First-principles data

Na2CdOTe in P4/mmm | SevenNet-0 (machine-learned potential) | modulus of rigidity (Hill average): 21.13 GPa | Young's modulus (Voigt–Reuss–Hill average): 55.42 GPa | elastic stiffness c11: 83.47 GPa | elastic stiffness c12: 26.28 GPa | elastic stiffness c13: 36.50 GPa | elastic stiffness c33: 75.84 GPa
tetragonal ordered Mg$_{0.4}$Hg$_{0.4}$Zn$_{0.2}$S in No. 119 | MACE-MPA-0 (machine-learned potential) | lowest ω$_{opt}$(Γ) (< 0 if imaginary): 29.55 cm-1
beta-molybdenum digermanide | DFT (LDA) | volume per atom: 14.7 Å³/atom; vs experimental value: MoGe2 (Pnma): volume = 15.65 Å³/atom (diffraction)
tetragonal Au1 Mo1 Zr2 in No. 123, shear strain of +0.75% between the [100] and [001] directions | MS-PBEl | D(E) averaged from about 0.2 eV below to about 0.2 eV above E$_F$: 0.778 states/eV per atom | average Fermi velocity: 4.015 10⁵ m/s | total energy per atom referenced to zero strain: 0.107 meV/atom | shear stress component: 0.254 GPa